Calculated properties

* Pt4AgTe8 [I-4m2], Se substituting for Te (4-fold site), 1 in 16: vdW-DF-C09 density of states N(E) averaged over approximately E_F ± 0.4 eV 0.420 states/eV per atom
* MoTe2 [P21/m], sheet, 2 layers: r2SCAN+D3(BJ) vacuum work function 4.67 eV [measured: MoTe2 (1T' (monoclinic), P21/m): work function = 4.5 eV (film, UPS)]
* Mo3Ge2Si4 [I4/mmm], (101) surface, 9.6 Å film: BEEF-vdW computed E_gap 0.00 eV
* fcc cobalt(110) slab, 6.1 Å thick film: DFT-PBEsol density of states N(E) averaged over approximately E_F ± 0.2 eV 1.212 states/eV per atom, spin polarization P close to the Fermi level -74.32 %, highest spin moment of any atom 1.805 μ_B
* ordered Sc₀.₇₅Ga₀.₂₅N [C2/m], Sn substituting for Ga, substitution level 1/4: hybrid DFT (HSE06) substitution energy 1.55 eV
* CuNiO2 [C2/m], (100) surface, 12.1 Å film: DFT (r2SCAN) (remark: doubtful) IP 5.01 eV
* GeIn₂MgO₆ [R3], neutral vacant Mg site, periodic cell with 40 atoms: DFT-PBEsol net spin magnetization integrated over the cell 2 μ_B, highest spin moment of any atom 0.267 μ_B
* ordered GaSe₀.₅S₀.₅ [R3m]: MACE-MPA-0+D3(BJ) (machine-learned potential) volume per atom 23.5 A^3/atom
* CoCr₄InSe₈ [F-43m], neutral interstitial Cu atom, periodic cell with 28 atoms: N12 density of states N(E) averaged over approximately E_F ± 0.4 eV 0.492 states/eV per atom, spin polarization P close to the Fermi level 44.16 %, net spin magnetization integrated over the cell 20.12 μ_B, highest spin moment of any atom 2.839 μ_B
* ordered WSTe₀.₂₅Se₀.₇₅ [Cm]: r2SCAN+D3(BJ) conduction-band effective mass 0.41 mₑ
* AuSbSn₂(11-20) slab [R3m], 4.1 Å thick film: r2SCAN+rVV10 vacuum work function 4.82 eV
* AgCu2BiF8 [I422], neutral Ag-on-Cu antisite, 24-atom cell: DFT (r2SCAN) highest spin moment of any atom 0.763 μ_B
* Sb₂TaZr₅ [C2/c], As substituting for Sb, substitution level 1/8: DFT (r2SCAN) density of states N(E) averaged over approximately E_F ± 0.4 eV 0.777 states/eV per atom
* rhombohedral lanthanum aluminate [R-3c]: LC-ωPBE computed largest eigenvalue gap in the neighborhood of the Fermi level 10.77 eV, computed HOMO-LUMO gap 10.77 eV [measured: band gap = 5.6 eV (single crystal, optical measurement)]
* Co₅Ga₂Mn [I4/mmm]: PET-OMat-S (machine-learned potential) volume per atom 11.7 A^3/atom
* Au₂NiSb₆ [P-31m], neutral native Sb interstitial, relative to the pure elements, supercell of 27 atoms: DFT (LDA) (remark: doubtful: it includes the strain energy of another functional's geometry) formation enthalpy 0.26 eV
* MnTe₆Ti₂ [C2/m], 2D sheet, 2L: TM vacuum work function 4.83 eV
* Cd₂S₂TeZn(010) slab [Imm2], 6.3 Å thick film: DFT-PBEsol conduction band minimum below the vacuum level 4.09 eV
* NiRuY₂ [P4/mmm], Hf substituting for Y, substitution level 1/16: hybrid DFT (HSE06) substitution energy -0.36 eV
* Mo₂NbReS₈ [Pmm2], N substituting for S (next to 1 Mo and 2 Nb), substitution level 1/16: HSE06+D3(BJ) density of states N(E) averaged over approximately E_F ± 0.4 eV 0.172 states/eV per atom
* Bi₂InPd₆(10-10) slab [P-62m], 13.0 Å thick film: DFT (r2SCAN) mean nearest-neighbour distance 2.714 Å, z_max − z_min of the slab's atomic positions 11.10 Å, min. internuclear distance 2.677 Å
* AcAt3 [P63/m], (0001) surface, 12.3 Å film: sX-LDA IP 6.39 eV
* AgInO₈S₂ [C2/m]: DFT-PBEsol θ_D^el 300.8 K
* B2 cobalt aluminide [Pm-3m]: DFT (r2SCAN) density of states N(E) averaged over approximately E_F ± 0.4 eV 0.459 states/eV per atom